Simulation summary

With HSE06, we obtain for LaScGa2 (space group P4/mmm) (+1% uniaxial strain along [001], other dimensions held) a density of electronic states g(E) within roughly 0.2 eV on either side of the Fermi level of 0.447 states/eV per atom and a mean magnitude of the group velocity on the Fermi surface of 5.049 10⁵ m/s.

With revTPSS, we obtain for ordered Zr0.5Hf1.5Ta (space group P4/mmm) a formation energy from the elements of 0.2 eV/atom.

Calculations on LaYAl2 (space group Amm2) with optPBE-vdW yield a calculated energy band gap of 0.0 eV.

Calculations on post-perovskite calcium tin oxide with PBEsol+D3 yield an energy difference ΔE with respect to the R-3 phase of 1.14 meV per atom.

With mBEEF, we obtain for InGaBi2 (space group P3m1) a density of electronic states g(E) within roughly 0.2 eV on either side of the Fermi level of 0.085 states/eV per atom.

With PBEsol, we obtain for In2 Mg1 S3 Se1 (space group P1) a volume per atom of 26 Å³ per atom.

With PBEsol, we obtain for nickel monoaluminide (space group Pmmn) a density of electronic states g(E) within roughly 0.2 eV on either side of the Fermi level of 0.601 states/eV per atom and a mean magnitude of the group velocity on the Fermi surface of 4.683 10⁵ m/s.

With HSE06, we obtain for zinc-blende gallium(III) nitride (remark: doubtful: it includes the strain energy of another functional's geometry) a formation energy from the elements of -0.6 eV/atom. In experiments on GaN (P63mc), the formation enthalpy is -100 kJ/mol.